GGA-PBEsol gives LiCr2O4 (Fd-3m) (on the lattice of LiMo2O4) (remark: doubtful) a spin polarisation near the Fermi level of 99.56 %.

r²SCAN predicts that NaNiO2 (Cmcm) (FM ordering) has a spin polarisation near the Fermi level of 99.23 % and a largest spin moment on one atom of 0.849 μB. Experimentally, NaNiO2 (monoclinic Jahn-Teller distorted layered structure, C2/m) has an ordered moment of 1 μB (powder, for Ni, neutron diffraction).

GGA-PBEsol gives Mn2FeCo (Immm) (+2.4% (001) biaxial strain) a spin polarisation near the Fermi level of 38.67 % and a mean in-plane stress, positive in tension of 9.142 GPa.

GGA-PBE gives TiVO4 (P2) (remark: doubtful: the average over energy may be far from the value at the Fermi level itself, and can even change the other way) a spin polarisation near the Fermi level of 75.07 %.

GGA-PBEsol predicts that an isolated sheet of VSnSe4 (+2% in-plane uniaxial strain perpendicular to the shortest lattice vector, other dimensions fixed) (remark: doubtful) has a spin polarisation near the Fermi level of 35.41 % and a largest spin moment on one atom of 0.686 μB.

GGA-PBE gives ordered Ba0.5Ca0.5RuO3 (P4/mmm) (with the lattice vectors of BaPbRu2O6) a spin polarisation near the Fermi level of -3.22 % and a largest spin moment on one atom of 1.218 μB.

LDA predicts that FeCoB (Ima2) (+1.5% (001) biaxial strain) has a spin polarisation near the Fermi level of -31.07 %, a largest spin moment on one atom of 1.773 μB, an energy relative to the unstrained cell of 5.333 meV/atom and a mean in-plane stress, positive in tension of 6.827 GPa.

LDA predicts that spinel Co2SiO4 (+1.5% (001) biaxial strain) has a spin polarisation near the Fermi level of -99.76 % and a largest spin moment on one atom of 2.600 μB. In experiments on unstrained Co2SiO4 (orthorhombic, Pnma), the ordered moment is 3.3 μB (for Co, 4.2 K).

GGA-PBEsol gives Ta4CrC5 (R-3m) a spin polarisation near the Fermi level of 14.88 % and a largest spin moment on one atom of 1.733 μB.

GGA-PBE predicts that NiMn (R-3m) (remark: doubtful) has a spin polarisation near the Fermi level of -1.95 %.

optB88-vdW predicts that H2CoO2 (P-3m1) (-1.6% (0001) biaxial strain) has a spin polarisation near the Fermi level of -99.92 %, a largest spin moment on one atom of 2.611 μB, an energy relative to the unstrained cell of 1.276 meV/atom and a mean in-plane stress, positive in tension of -2.671 GPa.

GGA-PBEsol predicts that B2 CoFe (Pm-3m) has a spin polarisation near the Fermi level of -59.23 %, a shear modulus (Hill average) of 104.8 GPa, a Young's modulus (Hill average) of 271.5 GPa, an elastic constant C11 of 302.3 GPa, an elastic constant C12 of 180.4 GPa and an elastic constant C44 of 150.6 GPa.